First-principles data

* La2NiCuSi4 (space group Amm2), (001)-plane biaxial strain: +2.4%, cell clamped out of plane: PBEsol+DMFT largest lasting magnetic moment of any d shell in the paramagnetic regime 0.035 μB, largest equal-time local magnetic moment of any d shell 0.988 μB, m*/m_band 1.051
* K2YAsO4 (space group P2/m): DFT (PBEsol) ΔHf -2.02 eV/atom
* SF6 (space group Im-3m), at 6 GPa: vdW-DF volume per atom 11.9 A^3/atom; vs experimental value: SF6 (C2/m) at ambient pressure: volume 12.64 Å³/atom (diffraction)
* GaAlS3 (space group Cmc21), (010) in-plane biaxial strain of -0.75%: HSE06+D3 distance from aluminum to the furthest atom in its first coordination sphere 2.473 Å, strain component in the direction normal to (010) 0.487 %
* PdIn2 (space group I4/mcm): MACE-MPA-0 (machine-learned potential) lowest ω_opt(Γ) (< 0 if imaginary) 65.77 cm-1
* ordered Ga0.5Al0.5Te (space group I4/mcm): MACE-MPA-0 (machine-learned potential) (remark: without LO-TO splitting) maximum zone-center phonon frequency (no LO-TO splitting) 329 cm-1
* Fe3SnSe2 (space group P63/mmc): rVV10 ΔHf 0.06 eV/atom
* FeRuPd2 (space group P3m1): SevenNet-l3i5 (machine-learned potential) volume per atom 14.8 A^3/atom
* Pb3SSe2 (space group P-3m1): DFT-LDA C33 87.63 GPa, C44 55.02 GPa, Poisson's ratio (Hill) 0.253, polycrystalline longitudinal elastic wave velocity vl 3.536 km s⁻¹, isotropic aggregate VS 2.032 km s⁻¹, Debye temperature from elastic constants 226.3 K
* CsIrS2 (space group P63/mmc): SCAN conduction-band effective mass 0.40 m0
* Sr2Fe3O5 (space group Cmmm), spins alternating (001) planes: DFT (r2SCAN) volume per atom 13.8 A^3/atom
* TiFeIr6 (space group P-6m2): DFT (PBEsol) (remark: not the ground state) ΔHf -0.36 eV/atom
* V4Fe4Co (space group I4/mmm): DFT (PBEsol) (remark: doubtful: it relaxed to a cell whose proportions differ from the given one's by over 8%) volume per atom 11.2 A^3/atom
* D1a MoNi4, uniaxial strain ε = +1.5% along [110]: SCAN+rVV10 N(E) within ~0.2 eV of EF 0.959 states/eV per atom
* Ga2AlBP3Sb (space group P3m1), (0001) in-plane biaxial strain of -0.75%: DFT (r2SCAN) unit-cell edge length a 3.779 Å, c-axis length 12.81 Å, calculated density 4.108 g cm⁻³, nearest-neighbor distance averaged over all atoms 2.306 Å, smallest first-neighbour distance of antimony 2.302 Å, distance from antimony to the furthest atom in its first coordination sphere 2.508 Å
* Cd2InSbO6 (space group R3): DFT (r2SCAN) calculated electronic band gap 1.38 eV